* Cs₂SnCl₄Br₂ [C2/m]: r2SCAN meta-GGA volume per atom 33.5 Å3/atom
* C₄F₁₂P₂ [P1̄]: rVV10 volume per atom 13.3 Å3/atom
* LiRu2Si [Fm-3m]: MACE-MPA-0 (machine-learned potential) volume per atom 12.3 Å3/atom
* Rb₂PdCuCl₆ [Fm3̄m]: HISS volume per atom 23.5 Å3/atom
* HfPdAl2 [P4/mmm]: HISS volume per atom 16.5 Å3/atom
* BeTe [P-3m1]: rev-vdW-DF2 volume per atom 23.4 Å3/atom
* K₂SrOsO₆ [Fm3̄m]: vdW-DF3-opt2 volume per atom 15.6 Å3/atom
* EuAgSeF [P4/nmm], [110] axis strained uniaxially by +1%: PET-OMat-S (machine-learned potential) volume per atom 20.1 Å3/atom [experimental value: unstrained EuAgSeF (P4/nmm): volume = 19.89 Å³/atom (293 K, diffraction)]
* SrLiBi [I4₁md]: GGA-PBEsol volume per atom 29.6 Å3/atom
* La₂InSbTe₆ [Cm]: rVV10 volume per atom 37.6 Å3/atom
* TaVB₄ [P6/mmm], SL with (m, n) = (1, 1): BEEF-vdW volume per atom 8.5 Å3/atom
* Cu₂CoBr₄ [I4̄2m]: SevenNet-0 (machine-learned potential) volume per atom 26.1 Å3/atom
* LuOH [R-3m]: PBE0-1/3 volume per atom 11.8 Å3/atom
* 2H-MoTe₂, at 3 GPa: r2SCAN+rVV10 volume per atom 24.2 Å3/atom [experimental value: MoTe2 (P63/mmc) at ambient pressure: volume = 24.96 Å³/atom (diffraction)]
* TiHf₂CN₂ [I4mm]: r2SCAN+SOC volume per atom 11.3 Å3/atom
* Cs₂GeP₂ [Ibam]: HSEsol+SOC volume per atom 33.2 Å3/atom
* Rb₂ZrCl₆ [R3̄]: r2SCAN+D3(BJ) volume per atom 28.5 Å3/atom [experimental value: Rb2ZrCl6 (Fm-3m): volume = 29.29 Å³/atom (diffraction)]
* Sr₂AgMg [Amm2]: SevenNet-l3i5 (machine-learned potential) volume per atom 35.0 Å3/atom
* InAl₂B₂N₅ [Imm2], [001] axis strained uniaxially by -1.5%: HSE06 hybrid DFT volume per atom 9.1 Å3/atom
* LaPdInGa2 [I-4m2]: BEEF-vdW volume per atom 21.8 Å3/atom
* LuSc2N [R-3m]: r2SCAN meta-GGA volume per atom 19.0 Å3/atom
* BIn3N3P [Amm2]: GGA-PBEsol volume per atom 14.6 Å3/atom
* Zr4IrCu [Cmmm]: r2SCAN+rVV10 volume per atom 19.1 Å3/atom
* Cu₂Ni₄Sn₃Sb₃ [R32]: PET-OMat-S (machine-learned potential) volume per atom 17.9 Å3/atom